Calculated properties

Nb₂NaRbSe₄ (space group P3̄m1), start: r²SCAN, carriers: electrons / G0W0 from r2SCAN / electron mass by G0W0, in the lightest direction: 0.57 mₑ / electron mass by G0W0, in the heaviest direction: 1.33 mₑ / assured density-of-states mass of the electrons by G0W0: 2.90 mₑ / complexity factor of the electrons by G0W0: 8.1 / assured complexity factor of the electrons by G0W0: 6.9
SnAl₂ZnN₄ (space group P4̄2m) / HSE06 with spin-orbit coupling where it matters, at 300 K / density-of-states mass of the holes in HSE06: 2.16 mₑ
AlGa₃Sb₄ (space group I4̄2m) / r2SCAN+rVV10 with independent particles and G0W0's gap / spread of the onset of absorption between polarisations: 0.00 eV / electronic permittivity by independent particles: 12.41 / limiting solar efficiency of a film 30 nm thick: 10.5 % / absorption coefficient at 589 nm: 6.77 per μm
NH₄Al₆(C₃H₆ON₅)F₂₀·H₂O (space group P1) / r2SCAN+rVV10 / bulk modulus: 37 GPa
RuHoAsO (space group P4/nmm) / anisotropic Eliashberg theory in r2SCAN / superconducting temperature by anisotropic Eliashberg theory in r2SCAN: 0.0 K
hafnium titanate (space group P2₁2₁2₁) / r²SCAN / bulk modulus: 197 GPa; vs experiment: HfTiO4 (columbite-type (alpha-PbO2), disordered cations, Pbcn): bulk modulus 147 GPa (ceramic, 300 K, high-pressure x-ray diffraction)
Tc₇MoZr₃Y (space group P3m1) / r²SCAN / volume: 17.5 Å³/atom
SnBrF (space group P212121) / r²SCAN / volume: 25.8 Å³/atom